DFT results

compound	space group	case	functional	remark	result	measured
PtPI	P3m1	-	PBE+D3(BJ)	-	volume 21.1 Å³ per atom	-
Hf3N7Zr4	No. 2	carbon atom occupying a nitrogen lattice site (next to 6 Zr), 1 in 14	r2SCAN+D3(BJ)-ATM	doubtful: it includes the strain energy of another functional's geometry	substitution energy 1.41 eV	-
MoN2Ti	No. 187	niobium atom occupying a titanium lattice site, 11.1% Nb	r²SCAN	-	lattice constant a 2.866 Å; lattice constant c 5.587 Å; mean distance from the doped site to its 6 nearest neighbours 2.201 Å; change in volume per atom 0.613 %	-
SnHfGeSiO8	Pm	-	GGA-PBEsol	-	mean electronic relative permittivity 4.402; long-wavelength refractive index (mean over directions) 2.098	-
As4Ga2In3P	No. 8	neutral indium vacancy (next to 3 As and 1 P), 30-atom cell	GGA-PBE	-	mean outward shift of the defect site's first shell of neighbours -0.349 Å; largest shift of a host atom 0.413 Å	-
TaWMo3	Cm	-	GGA-PBEsol	-	lattice constant a 12.99 Å; lattice constant b 4.472 Å; lattice constant c 2.746 Å; density 13.72 g/cm³; mean distance to the nearest neighbour 2.705 Å; β of the conventional cell 97.90 °	-
LiNbS3 (11-20) surface	No. 161	6.3 Å film	HSE06@PBE	-	electron affinity 4.46 eV	-
Mo3S4Te4Ti	No. 156	neutral tellurium vacancy (site 1 of 4), 36-atom cell	GGA-PBE	-	density of states within about 0.4 eV of the Fermi level 0.305 states/eV per atom	-
TiWAl6	P4/mmm	Nb substituting for Ti, 1 in 4	GGA-PBE	-	substitution energy -0.01 eV	-
Br2Pb	No. 156	neutral bromine-on-lead antisite (site 2 of 3), 36-atom cell	HSE03	-	calculated widest gap near the Fermi level 1.761 eV; calculated gap between filled and empty levels 0.084 eV; net spin moment of the cell 1 μB; largest spin moment on one atom 0.258 μB	undoped Br2Pb (Pnma): band gap = 4.1 eV (8 K, two-photon excitation spectroscopy)
FO2RbS (001) surface	No. 11	13.6 Å film	GGA-PBEsol	-	mean distance to the nearest neighbour 1.829 Å; distance between the film's outermost nuclei 11.79 Å; shortest distance between two atoms 1.478 Å	-
Ag2Li3Mg3	No. 38	tin atom occupying a lithium lattice site (site 1 of 2), 1 in 12	GGA-PBE	doubtful: it includes the strain energy of another functional's geometry	substitution energy -0.30 eV	-
MgO4Zn3	No. 156	neutral magnesium vacancy (site 2 of 2), 48-atom cell	GGA-PBEsol	doubtful: the moment doesn't fit the electron count, so bands are partly filled on this k-mesh	calculated widest gap near the Fermi level 1.105 eV; calculated gap between filled and empty levels 0.000 eV	Mg0.25Zn0.75O (alloy, wurtzite, P63mc): band gap = 3.8 eV (film, 300 K, optical absorption)
AlCu (110) surface	No. 123	7.9 Å film	RPBE+D3	doubtful: it includes the strain energy of another functional's geometry	surface energy 1.69 J/m²	-
Hf2TiSe4Te2	P3m1	Br substituting for Te (next to 3 Hf), 12.5% Br	PBE+D3(BJ)	doubtful	density of states within about 0.4 eV of the Fermi level 0.272 states/eV per atom	-
ReTi	-	(010)-oriented film, about 9 Å thick ({110} on the underlying cubic axes), with Hf for the outermost Ti	GGA-PBE	-	density of states within about 0.2 eV of the Fermi level 1.075 states/eV per atom	-
KMnS2 (001) surface	No. 15	9.7 Å film	GGA-PBE	-	largest spin moment on one atom 2.683 μB	-
Hg2Na	No. 191	-	GGA-PBE	-	volume 25.8 Å³ per atom	volume = 23.58 Å³/atom (diffraction)
WMoS4	P-6m2	-	GGA-PBE	-	calculated widest gap near the Fermi level 0.800 eV; calculated gap between filled and empty levels 0.800 eV	WMoS4 (alloy, P63/mmc): band gap = 1.4 eV (photoluminescence at ambient conditions)
2H-GaSb (11-20) surface	-	12.8 Å film	LDA	-	ionization potential 4.79 eV	GaSb (F-43m): ionisation energy = 4.8 eV (photoemission threshold)
CsI2Rb	No. 166	-	GGA-PBE	-	lattice constant a 5.417 Å; lattice constant c 26.61 Å; density 3.479 g/cm³; mean distance to the nearest neighbour 3.802 Å; shortest distance between two atoms 3.769 Å	-
Fe3Ni2 (100) surface	No. 12	5.8 Å film	GGA-PBEsol	-	calculated band gap 0.00 eV	-
hexagonal Gd2O3 (0001) surface	-	11.5 Å film	LDA	-	largest spin moment on one atom 6.777 μB	-
Mg3N6SiSn2	No. 157	-	PW91	-	calculated band gap 0.00 eV	-